With DFT (PBE), we obtain for a sheet of AlIn4GaTe3Se3 (remark: doubtful) an ionization potential of 5.45 eV.
With RPBE, we obtain for rock-salt SnSe [Fm-3m] a formation enthalpy of -0.37 eV/atom. In experiments on SnSe (Pnma), the formation enthalpy is -92 kJ/mol (298 K).
Calculations on a two-dimensional (2D) nanosheet of CuAlTe$_{2}$ with optB88-vdW yield a CBM effective mass of 0.20 m_e.
With DFT-LDA, we obtain for ZrCl$_{4}$ [P2/c] (+2.4% shear deformation between [001] and [010]) (remark: doubtful) a harmonic average of the effective mass of holes over crystal directions of 1.436 m_e.
Calculations on ordered SrZr$_{0.5}$Hf$_{0.5}$O$_{3}$ [P4/mmm] (in the Ba$_{2}$ZrHfO$_{6}$ lattice) with DFT (PBE) (remark: without LO-TO splitting) yield a highest-frequency Γ mode without LO–TO splitting of 757 cm⁻¹.
Calculations on ordered Sn$_{0.75}$Ge$_{0.25}$O$_{2}$ [Immm] ([010] axis strained by +1.5%, remaining dimensions unchanged) with PET-MAD-S 1.6 (machine-learned potential) yield an E(ε) − E(0) of 3.217 meV atom⁻¹ and a uniaxial stress σ (positive in tension) of 5.818 GPa.
With r²SCAN+rVV10, we obtain for W2GeSi3 [Pm] a density of electronic states g(E) within roughly 0.4 eV on either side of the Fermi level of 0.121 states/eV per atom.
With DFT (PBEsol), we obtain for ordered In$_{0.5}$Al$_{0.5}$N [R-3m] (remark: without LO-TO splitting) a highest-frequency Γ mode without LO–TO splitting of 608 cm⁻¹.
With MACE-MPA-0 (machine-learned potential), we obtain for Au3Cu3Sn5In [P3m1] (remark: without LO-TO splitting) a highest-frequency Γ mode without LO–TO splitting of 208 cm⁻¹.
Calculations on In [I4/mmm] with r²SCAN+rVV10 yield an ab-plane ρ × λ of 6.669 10⁻¹⁶ Ω m² and a (ρλ)_c of 7.638 10⁻¹⁶ Ω m².
Calculations on LiSr5V4O15 [R-3m] with PBE+U yield a unit-cell edge length a of 5.508 Å and a lattice parameter c of 34.04 Å.
With EAM (force field), we obtain for CoNi$_{2}$Fe$_{3}$ [P3m1] a min. optical phonon freq. at Γ (imag. as negative) of 124.9 cm⁻¹.
With HSE06+D3(BJ), we obtain for ordered Cd$_{0.5}$Hg$_{0.5}$S [P3m1] a theoretical energy band gap of 1.24 eV.
Calculations on Sr$_{2}$BiTaO$_{6}$ [P4/mmm] with r²SCAN+rVV10 yield a theoretical energy band gap of 0.00 eV.
Calculations on ordered SrTi$_{0.5}$Zr$_{0.5}$O$_{3}$ [P4/mmm] (3 GPa) with DFT (PBE) yield a theoretical energy band gap of 1.87 eV.
Calculations on cubic perovskite LaAlO$_{3}$ (under uniaxial strain of -3% in the [110] direction) with r²SCAN+D4 yield a theoretical lowest direct bandgap of 3.822 eV. Measurements on unstrained LaAlO3 (R-3c) find a band gap of 5.6 eV (single crystal, optical measurement).
With r2SCAN meta-GGA, we obtain for LiAgFeNi$_{3}$O$_{8}$ [R3m] a density of electronic states g(E) within roughly 0.4 eV on either side of the Fermi level of 0.517 states/eV per atom, a spin polarisation in the vicinity of the Fermi level of 28.83 % and a largest on-site spin moment of 1.415 μB.
With DFT-LDA, we obtain for ScYO3 [P3m1] (remark: doubtful: the cell is unstable against strain in DFT) a C$_{11}$ of 286.8 GPa, a C$_{12}$ of 180.3 GPa, a C$_{13}$ of 118.5 GPa, a C$_{33}$ of 202.5 GPa and a C$_{44}$ of 96.52 GPa.
With r2SCAN meta-GGA, we obtain for GaBP$_{2}$ [R3m] (biaxially strained by -3% in the (0001) plane) a min. optical phonon freq. at Γ (imag. as negative) of 135.4 cm⁻¹.
With HSE06+D3(BJ), we obtain for ordered KSn$_{0.5}$Ge$_{0.5}$Cl$_{3}$ [P4/mmm] (4 GPa) a theoretical energy band gap of 0.00 eV.
Calculations on ordered Bi$_{2}$S$_{1.5}$Te$_{1.5}$ [Immm] (2 GPa) with PET-OMat-S (machine-learned potential) yield a mean atomic volume of 28.5 Å³ per atom.
Calculations on Zr2Ge2TeO [P4mm] (at 2.5 GPa) with DFT (PBE) yield a unit-cell edge length a of 3.512 Å, a lattice parameter c of 8.985 Å, a density ρ of 7.061 g/cm3, a mean nearest-neighbour (NN) spacing of 2.619 Å, a shortest Zr–neighbor distance in the first coordination shell of 2.521 Å and a maximum first-shell bond length around zirconium of 2.893 Å.
Calculations on LaCoAs [P6$_{3}$/mmc] with DFT (PBE) yield a largest on-site spin moment of 0.490 μB.
With revPBE, we obtain for Li5NCl2 [R-3m] a theoretical lowest direct bandgap of 2.268 eV.
Calculations on Ni$_{2}$Ge [Pnma] (biaxially strained by -3% in the (100) plane) with r2SCAN meta-GGA yield a density of electronic states g(E) within roughly 0.4 eV on either side of the Fermi level of 0.406 states/eV per atom.
Calculations on Hf2Zr2AuCu [C2/m] (-4.5% biaxial strain in the (010) plane) with DFT-LDA yield a density of electronic states g(E) within roughly 0.2 eV on either side of the Fermi level of 0.637 states/eV per atom.
With r²SCAN+rVV10, we obtain for ordered TlI$_{0.5}$Br$_{0.5}$ [P4/mmm] a CBM effective mass of 0.32 m_e.
With DFT (PBEsol), we obtain for skutterudite IrSb$_{3}$ ([111] axis strained by -2.4%, remaining dimensions unchanged) a min. optical phonon freq. at Γ (imag. as negative) of 79.69 cm⁻¹.
With CHGNet 0.3.0 (machine-learned potential), we obtain for CaCoCO$_{2}$ [P4/mmm] a Hill shear modulus of 49.65 GPa, a Hill Young's modulus E$_{H}$ of 133.7 GPa, a C$_{11}$ of 166.8 GPa, a C$_{12}$ of 87.59 GPa, a C$_{13}$ of 113.6 GPa and a C$_{33}$ of 514.6 GPa.
With r2SCAN meta-GGA, we obtain for GeTiO4 [F-43m] a mean atomic volume of 23.0 Å³ per atom.
With DFT (PBEsol), we obtain for CuSO$_{4}$ [F-43m] (1.5 GPa) a magnetization M of 0.17 μB/atom.
With DFT (PBE), we obtain for YTiO$_{3}$ [P6$_{3}$/mmc] a magnetization M of 0.09 μB/atom. Measurements on YTiO3 (orthorhombic GdFeO3-type perovskite, Pnma) find a saturation moment per atom of 0.16 μB (single crystal, magnetometry).